First-principles data

- C6H3Cl2NO2 [P21/m], at 6 GPa: DSH calculated bandgap energy 3.82 eV
- Pd<sub>5</sub>Ag<sub>2</sub>Te [I4mm], [001] axis strained uniaxially by -2.4%: DFT-LDA calculated bandgap energy 0.00 eV
- SrCaAg<sub>2</sub>O<sub>4</sub> [P-1]: PBEsol+D3(BJ) calculated bandgap energy 0.60 eV
- Fe7Pd [I4/mmm]: r2SCAN+rVV10 calculated bandgap energy 0.00 eV
- Nb2SSeTe2 [P3m1]: HSE calculated bandgap energy 0.00 eV
- Ag2ZnSiS4 [I-4], -1.5% biaxial strain in the (001) plane: HSE calculated bandgap energy 2.85 eV [lab value: unstrained Ag2ZnSiS4 (monoclinic, Pc): band gap = 3.28 eV (direct)]
- Hf<sub>2</sub>WTiO<sub>8</sub> [C222]: r²SCAN calculated bandgap energy 0.00 eV
- MnW5 [Cmmm], no spin: TM calculated bandgap energy 0.00 eV
- BaZrPbO<sub>5</sub> [C2/c], (100) biaxial strain, ε = -1%: HSE calculated bandgap energy 2.87 eV
- TiNbRu2Co2 [Imm2], +2.25% biaxial strain in the (010) plane: HSE calculated bandgap energy 0.00 eV
- La4Ni3PdO10 [P-1]: GGA-PBEsol calculated bandgap energy 0.00 eV
- SrBi<sub>2</sub>O<sub>6</sub> [P-31m], under 7.5 GPa: GGA-PBEsol calculated bandgap energy 1.37 eV [lab value: SrBi2O6 (P-31m) at ambient pressure: optical gap = 2.0 eV (diffuse reflectance)]
- Ga2CrTeO8 [Cmmm], +1.2% biaxial strain in the (001) plane: HSE calculated bandgap energy 2.06 eV
- Mg<sub>2</sub>Ga<sub>2</sub>S<sub>2</sub>Se<sub>3</sub> [P-3m1]: PBEsol+D3(BJ) calculated bandgap energy 0.72 eV
- LiZnCdGaSe<sub>4</sub> [I-4], (110) biaxial strain, ε<sub>∥</sub> = +2.25%, ε<sub>⊥</sub> = 0: B1WC calculated bandgap energy 2.21 eV
- WZ InP, sheared by +0.75% between the [0001] and [1-100] axes: HSE calculated bandgap energy 1.47 eV [lab value: InP (P63mc): band gap = 1.42 eV (nanostructure, 300 K, photoluminescence)]
- Cu<sub>2</sub>SiSe<sub>4</sub> [I-42m], (110) biaxial strain, ε = +1.6%: r²SCAN calculated bandgap energy 0.00 eV
- ZrTi<sub>3</sub>Ge<sub>2</sub> [Fmm2], [100] axis strained uniaxially by +2.4%: GGA-PBEsol calculated bandgap energy 0.00 eV
- BaAl<sub>2</sub>TiO<sub>6</sub> [P4/mmm]: r²SCAN calculated bandgap energy 0.60 eV
- Cu3HgZn [C2/c]: HSE calculated bandgap energy 0.00 eV
- C<sub>2</sub>MgN<sub>2</sub>Se<sub>2</sub> [P2<sub>1</sub>/c], under 1.5 GPa: LAK calculated bandgap energy 3.40 eV
- TaNb2SiGe [Pmc21]: GGA-PBEsol calculated bandgap energy 0.00 eV
- NO<sub>2</sub> [P-1], under 4.5 GPa: r²SCAN calculated bandgap energy 2.59 eV
- AlGa<sub>4</sub>NP<sub>4</sub> [R3m]: HISS calculated bandgap energy 1.38 eV